formula & space group & system & method & remark & result & observed \\
\hline
ordered MgS$_{0.6}$Te$_{0.4}$ & #119 & - & DFT-PBEsol & - & lowest optical phonon frequency at Γ (imaginary shown as negative) 37.22 1/cm; one-third of the trace of the high-frequency dielectric tensor 4.931; polarization-averaged long-wavelength refractive index 2.221; optical birefringence (extraordinary minus ordinary) 0.002 & - \\
8H-SiC & - & pressurized to 5 GPa & DD-RSH-CAM & - & calculated direct gap E$_g$,dir 4.124 eV & SiC (3C, F-43m) at ambient pressure: smallest direct gap 5.8 eV (X5v-X1c critical point transition, assigned with band calculation, reflectivity) \\
Pt2CuAl & I4/mmm & - & optPBE-vdW & - & calculated band-gap energy 0.0 eV & - \\
Ti$_2$CuAg$_3$ & #187 & +1.5% (11-20) biaxial strain & optB88-vdW & - & V/N 16 Å3/atom & - \\
ordered In$_{0.5}$Ga$_{0.5}$P$_{0.25}$As$_{0.75}$ & #160 & +1% (10-10) biaxial strain & DFT-HSE06 & - & calculated band-gap energy 0.4 eV & - \\
Zr$_2$Ti & #139 & - & DFT-HSE06 & - & DOS within ~0.4 eV of E$_F$ 1.330 states/eV per atom & - \\
ScGaAu$_2$O$_6$ & #10 & - & DFT-PBEsol & doubtful: two programs disagree under PBEsol & static k value 29 & - \\
ordered AlP$_{0.5}$As$_{0.5}$ & #115 & pressurized to 4 GPa & DFT-PBEsol & - & lowest optical phonon frequency at Γ (imaginary shown as negative) 101.9 1/cm; lattice thermal conductivity (κ$_{xx}$ + κ$_{yy}$ + κ$_{zz}$)/3 at 300 K 47.81 W m-1 K-1; κ$_L$ (⊥ c, 300 K) 49.34 W m-1 K-1; κ$_{ph}$ ∥ c at 300 K 44.76 W m-1 K-1; orientation-averaged phonon thermal conductivity at 300 K for isotopically pure material 47.81 W m-1 K-1 & - \\
RbFeTe$_2$ & #15 & - & GAM & - & net spin moment 0.0 Bohr magnetons per atom & - \\
LaNiAs & #194 & - & PET-OMat-S (machine-learned potential) & - & E$_f$ -1.1 eV per atom & - \\
InPS$_4$ & #82 & +1.5% strain along the [001] axis, no transverse cell relaxation & DFT-r2SCAN & - & avg. NN distance r$_{NN}$ 2.121 Å; d$_{min}$(In–first shell) 2.502 Å; longest center-to-vertex distance in the In coordination polyhedron 2.502 Å & - \\
ZnCu & #187 & - & DFT-PBEsol & - & V/N 12 Å3/atom & ZnCu (Pm-3m): volume 12.77 Å³/atom (diffraction) \\